Simulation summary

* ordered Zr0.5Ti0.5O2 (Pmc21, #26), O-site S (next to 2 Zr), substitution level 1/16: LDA+U calculated max. energy gap near EF 2.481 eV, calculated highest occupied to lowest unoccupied eigenvalue gap 2.481 eV [experimental value: undoped Zr0.5Ti0.5O2 (alloy, Pbcn): band gap 3.65 eV (diffuse reflectance at room temperature)]
* CaCN2 (calcium cyanamide) (R-3m, #166), neutral O at an interstitial site, cell size N_atoms = 32: HSE06@PBE calculated max. energy gap near EF 4.192 eV, calculated highest occupied to lowest unoccupied eigenvalue gap 4.192 eV
* Li2SbNbO6 (R-3, #148), neutral Nb-on-Sb antisite, cell size N_atoms = 40: LDA calculated max. energy gap near EF 2.717 eV, calculated highest occupied to lowest unoccupied eigenvalue gap 2.717 eV
* GeSiN2O (Cm, #8), neutral Si-on-Ge antisite, cell size N_atoms = 30: HSE06@PBE calculated max. energy gap near EF 5.255 eV, calculated highest occupied to lowest unoccupied eigenvalue gap 5.255 eV
* BaSrTi2O6 (Cm): r²SCANh calculated max. energy gap near EF 3.164 eV, calculated highest occupied to lowest unoccupied eigenvalue gap 3.164 eV [experimental value: BaSrTi2O6 (alloy, Pm-3m): band gap 3.46 eV (film, optical absorption edge)]
* ordered AlSeCl0.5Br0.5 (Pmm2, #25), Br-site Te, -1.2% biaxial strain in the (001) plane (indexed on the ordered cell), 1 in 4: r²SCAN+D3(BJ) (remark: doubtful: the moment doesn't fit the electron count, so bands are partly filled on this k-mesh) calculated max. energy gap near EF 1.310 eV, calculated highest occupied to lowest unoccupied eigenvalue gap 0.000 eV
* ordered AlSe0.5S0.5 (Pmn21, #31): LDA calculated max. energy gap near EF 1.656 eV, calculated highest occupied to lowest unoccupied eigenvalue gap 1.656 eV
* TiSi2O6 (C222, #21), O-site N (next to 2 Si), 4.17% N doping: HSE06 (remark: doubtful) calculated max. energy gap near EF 2.594 eV